We ran PBE on a two-dimensional (2D) nanosheet of ordered Hf0.8Zr0.2S2 and found that its E_vac − E_CBM is 5.22 eV.
We ran LAK on CrTaN2 (space group R-3m, #166) and found that its electronic DOS in a window of about ±0.2 eV centered on the Fermi energy is 0.466 states/eV per atom, its average Fermi velocity is 5.018 10⁵ m/s, its spin polarization P close to the Fermi level is 20.35 % and its maximum local spin moment is 2.395 μ_B.
When Ru2FeNi (space group C2/m) (+1.2% biaxial strain in the (001) plane) is calculated with MACE-MPA-0 (machine-learned potential), the V/N is 13.0 Å³ per atom.
We ran HSE06@PBE on MgSnO2 (space group P4mm, #99) and found that its theoretical electronic band gap is 2.27 eV.
When Fe2Co5Ni (space group P4/mmm, #123) (-2% [001] uniaxial strain) is calculated with PET-OMat-S (machine-learned potential), the V/N is 11.0 Å³ per atom.
We ran GW (G0W0@PBE) on RbCaInP2 (space group P-4m2, #115) and found that its theoretical lowest direct bandgap is 1.716 eV.
We ran MACE-MPA-0+D3(BJ) (machine-learned potential) on Pb2ZrTiO6 (space group Cm, #8) and found that its compression modulus is 111 GPa. In experiments on PbZr0.5Ti0.5O3 (alloy), the bulk modulus is 76 GPa (ceramic, sample possibly porous).
We ran SCAN on ordered Sn0.5Ge0.5S (space group P2_1/m, #11) (in the SnGeSe2 lattice) and found that its theoretical electronic band gap is 1.44 eV.
When GaYN2 (space group P3m1, #156) is calculated with PBEsol, the calculated density is 5.303 g cm⁻³, the mean nearest-neighbour (NN) spacing is 2.019 Å, the unit-cell edge length a is 3.518 Å, the c is 5.452 Å and the avg. NN distance at the Y site (4 neighbors) is 2.194 Å.
When MnCoB2 (space group Pmn2_1, #31) (+1% [100] uniaxial strain) is calculated with r²SCAN, the net magnetization is 0.54 μB/atom. Experimentally, unstrained Co0.5Mn0.5B (alloy, Pnma) has a saturation moment per atom of 0.4245 μB (VSM).
When a two-dimensional (2D) nanosheet of IrO2 is calculated with LDA, the electronic DOS in a window of about ±0.2 eV centered on the Fermi energy is 0.836 states/eV per atom and the mean 2D Young's modulus is 144.2 N/m.
We ran MACE-MPA-0 (machine-learned potential) on Mo6CuPt (space group Pm-3, #200) and found that its V/N is 15.4 Å³ per atom.
We ran PBEsol on LiFeAs2O7 (space group C2) (on the lattice of LiScAs2O7) and found that its net magnetization is 0.45 μB/atom.
We ran PET-OMat-S (machine-learned potential) on Mg2ReB6 (space group P6/mmm, #191) and found that its E_form is -0.08 eV/atom.
We ran HSE06@PBE on paraelectric LiNbO3 (space group R-3c, #167) (-0.5% biaxial strain parallel to (0001)) and found that its theoretical electronic band gap is 4.46 eV. Experiment gives unstrained LiNbO3 (R3c) an optical gap of 3.8 eV (single crystal, approximate, absorption edge at 330 nm).
We ran PET-OMAD-S (machine-learned potential) on NaS2 (space group P6_3/mmc, #194) (remark: doubtful: it includes the strain energy of another functional's geometry) and found that its E_form is 0.15 eV/atom. When NaS2 (I-42d) is measured, the formation enthalpy is -49.2 kcal/mol (298 K).
We ran SevenNet-l3i5 (machine-learned potential) on Pd3Bi2O2 (space group R-3m, #166) (remark: without LO-TO splitting) and found that its highest phonon wavenumber at q = 0 (without LO–TO splitting) is 395 cm^-1.
When w-InN is calculated with PBEsol, the V/N is 15.8 Å³ per atom. As measured, it has a volume of 15.39 Å³/atom (diffraction).
When SrCaVO4 (space group I4mm, #107) (under uniaxial strain of -2.4% in the [001] direction, other dimensions fixed) is calculated with PBEsol, the mean nearest-neighbour (NN) spacing is 2.014 Å, the minimum first-shell distance around Sr is 2.315 Å and the maximum first-shell Sr–neighbour separation r_max is 2.655 Å.
When Fe2CoNi (space group P2/m, #10) (+1% [010] uniaxial strain) is calculated with PBEsol, the unit-cell edge length a is 2.408 Å, the lattice parameter b is 3.970 Å, the c is 4.612 Å, the calculated density is 8.744 g cm⁻³, the mean nearest-neighbour (NN) spacing is 2.406 Å and the minimum first-shell distance around Ni is 2.408 Å.
We ran PBE on zircon GdVO4 (-1% biaxial strain parallel to (001)) and found that its unit-cell edge length a is 7.207 Å, its c is 6.415 Å, its calculated density is 5.426 g cm⁻³, its mean nearest-neighbour (NN) spacing is 1.824 Å, its minimum first-shell distance around O is 1.721 Å and its maximum first-shell O–neighbour separation r_max is 1.721 Å. In the lab, unstrained GdVO4 (zircon type, I41/amd) shows a = 7.211, c = 6.35 Å (X-ray diffraction). In the lab, unstrained GdVO4 (zircon, I41/amd) shows a density of 5.48 g/cm³ (single crystal).
When GaAl2As3 (space group P3m1, #156) (-1.2% biaxial strain parallel to (0001)) is calculated with GFN1-xTB (tight binding), the lowest optical-branch frequency at the BZ center (negative for an imaginary mode) is 40.57 cm^-1.
When a two-dimensional (2D) nanosheet of GeO is calculated with PBEsol, the ionisation energy is 5.60 eV.
We ran PBE on YHF2 (space group P4/mmm) and found that its elastic stiffness constant C33 is 92.25 GPa and its elastic stiffness constant C44 is 8.15 GPa.
When β-GaN is calculated with PBE0, the theoretical lowest direct bandgap is 3.577 eV. Experimentally, it has a band gap of 3.3 eV (zincblende, 0 K).
When CoAl (space group R-3m, #166) is calculated with r²SCAN (remark: doubtful: it includes the strain energy of another functional's geometry), the energy relative to the CsCl-type phase is 344.9 meV/atom.
We ran PBEsol on ordered Mg0.25Zn0.75O (space group P3m1, #156) (remark: doubtful: the differences between the cells may be largely numerical noise or rounding) and found that its CBM effective mass is 0.20 m_0.
We ran EAM (force field) on Co2PtNi (space group R3m, #160) and found that its lowest optical-branch frequency at the BZ center (negative for an imaginary mode) is 66.14 cm^-1.
We ran PBE on double perovskite Cs2AgInBr6 (space group Fm-3m) (at 3 GPa) and found that its lowest optical-branch frequency at the BZ center (negative for an imaginary mode) is 11.69 cm^-1.
We ran PBEsol on MgGeN2 (space group R-3m) (-1% biaxial strain in the (0001) plane) and found that its strain energy per atom is 3.382 meV/atom and its avg. in-plane stress (+ = tension) is -5.815 GPa.
We ran LDA on WMo3S6Se2 (space group Cm, #8) (P = 2 GPa) and found that its theoretical electronic band gap is 0.61 eV.
We ran PBEsol on a two-dimensional (2D) nanosheet of BSb (remark: doubtful) and found that its electronic DOS in a window of about ±0.2 eV centered on the Fermi energy is 0.419 states/eV per atom.